First-principles data

| crystal | space group | system | method | remark | result | experiment |
|---|---|---|---|---|---|---|
| Hf5Mn4Ru | P4/mmm, no. 123 | - | MACE-MPA-0 (machine-learned potential) | - | lowest optical phonon at the zone centre (negative if imaginary) 47.38 cm⁻¹ | - |
| YHfFe2CGe2 | Cm, no. 8 | - | PET-OMat-S (machine-learned potential) | - | lowest optical phonon at the zone centre (negative if imaginary) 96.65 cm⁻¹ | - |
| C7H8N4Se | P21, no. 4 | - | MACE-MPA-0+D3(BJ) (machine-learned potential) | - | lowest optical phonon at the zone centre (negative if imaginary) 33.02 cm⁻¹ | - |
| Mg2CuAs2O8 | P-1 | - | PET-OMat-S (machine-learned potential) | - | lowest optical phonon at the zone centre (negative if imaginary) 110.4 cm⁻¹ | - |
| Hf2CSb | P63/mmc, no. 194 | - | optPBE-vdW | - | lowest optical phonon at the zone centre (negative if imaginary) 56.03 cm⁻¹ | - |
| TaSi3C2Ge2 | P-4m2, no. 115 | - | PET-MAD-S 1.6 (machine-learned potential) | - | lowest optical phonon at the zone centre (negative if imaginary) 53.46 cm⁻¹ | - |
| Ru2Te3 | R-3 | - | PBEsol | - | lowest optical phonon at the zone centre (negative if imaginary) 47.81 cm⁻¹ | - |
| Mg4PdHg2 | R-3m, no. 166 | - | HISS | - | lowest optical phonon at the zone centre (negative if imaginary) 46.20 cm⁻¹ | - |
| NiVO4 | P2/c | - | SevenNet-l3i5 (machine-learned potential) | - | lowest optical phonon at the zone centre (negative if imaginary) 101.5 cm⁻¹ | - |
| magnesium tungstate (MgWO4) | I41/a, no. 88 | - | PBEsol | - | lowest optical phonon at the zone centre (negative if imaginary) 75.18 cm⁻¹; mean electronic relative permittivity 4.435; long-wavelength refractive index (mean over directions) 2.106; birefringence (extraordinary less ordinary index) 0.035 | MgWO4 (P2/c): refractive index 2.167 (at 1064 nm, greatest principal value, prisms) |
| Zn2Fe3Ge | R-3m, no. 166 | - | PET-OMat-S (machine-learned potential) | - | lowest optical phonon at the zone centre (negative if imaginary) 57.90 cm⁻¹ | - |
| TaWCu2Rh2 | Imm2, no. 44 | - | PET-OMat-S (machine-learned potential) | - | lowest optical phonon at the zone centre (negative if imaginary) -61.77 cm⁻¹ | - |
| C6H8Cl2N2Ni | P2/c, no. 13 | - | rVV10 | - | lowest optical phonon at the zone centre (negative if imaginary) 33.53 cm⁻¹ | - |
| HfNb2Ta6C6 | Immm, no. 71 | - | PET-MAD-S 1.6 (machine-learned potential) | - | lowest optical phonon at the zone centre (negative if imaginary) 102.8 cm⁻¹ | - |
| SnClF3 | Cmcm, no. 63 | at a pressure of 4 GPa | HSE06+D3 | - | lowest optical phonon at the zone centre (negative if imaginary) 38.26 cm⁻¹ | - |
| BaAgZn2 | R-3m | - | HSE06 | - | lowest optical phonon at the zone centre (negative if imaginary) 44.42 cm⁻¹ | - |
| RhCo7 | Fm-3m | - | PBEsol | - | lowest optical phonon at the zone centre (negative if imaginary) 100.9 cm⁻¹ | - |
| Co2AgSb4 | R-3m, no. 166 | - | PET-OMat-S (machine-learned potential) | - | lowest optical phonon at the zone centre (negative if imaginary) 62.26 cm⁻¹ | - |
| CsRbCd2SbP | P-3m1 | - | PET-OMat-S (machine-learned potential) | - | lowest optical phonon at the zone centre (negative if imaginary) 19.93 cm⁻¹ | - |
| α-sodium monouranate | - | +3% [100]/[010] shear strain | r²SCAN | - | lowest optical phonon at the zone centre (negative if imaginary) 57.78 cm⁻¹; mean electronic relative permittivity 3.579; long-wavelength refractive index (mean over directions) 1.892 | - |
| ZrRh5 | Cmmm, no. 65 | - | MACE-MPA-0 (machine-learned potential) | - | lowest optical phonon at the zone centre (negative if imaginary) 114.0 cm⁻¹ | - |
| Ge2H7N3O2 | P-1 | - | SevenNet-l3i5+D3(BJ) (machine-learned potential) | - | lowest optical phonon at the zone centre (negative if imaginary) 41.80 cm⁻¹ | - |
| Mn4Fe3Ni | P-4m2 | - | SevenNet-l3i5 (machine-learned potential) | - | lowest optical phonon at the zone centre (negative if imaginary) 142.0 cm⁻¹ | - |
| Ti2SiBiTe2 | P-4m2, no. 115 | - | BEEF-vdW | - | lowest optical phonon at the zone centre (negative if imaginary) 63.93 cm⁻¹ | - |
| ScBiTe | P4/nmm, no. 129 | - | HISS | - | lowest optical phonon at the zone centre (negative if imaginary) 40.84 cm⁻¹ | - |
| Pb3Cd2S2Te3 | Cm, no. 8 | - | PET-OMAD-S (machine-learned potential) | - | lowest optical phonon at the zone centre (negative if imaginary) 34.42 cm⁻¹ | - |
| FeNi2S4 | C2/m | - | PBEsol | - | lowest optical phonon at the zone centre (negative if imaginary) 78.65 cm⁻¹ | - |
| MnPd2Pt9 | P4/mmm, no. 123 | - | MACE-MPA-0 (machine-learned potential) | - | lowest optical phonon at the zone centre (negative if imaginary) 56.02 cm⁻¹ | - |
| FePdTi2 | P4/mmm | - | MACE-MPA-0 (machine-learned potential) | - | lowest optical phonon at the zone centre (negative if imaginary) 93.54 cm⁻¹ | - |
| Ga4AsTe3 | Cmmm | - | PET-OMAD-S (machine-learned potential) | - | lowest optical phonon at the zone centre (negative if imaginary) 26.99 cm⁻¹ | - |
| C3S8 | P-1, no. 2 | - | rVV10 | - | lowest optical phonon at the zone centre (negative if imaginary) 37.90 cm⁻¹ | - |
| MoMnIr6 | P-6m2, no. 187 | - | MACE-MPA-0 (machine-learned potential) | not the ground state | lowest optical phonon at the zone centre (negative if imaginary) 85.05 cm⁻¹ | - |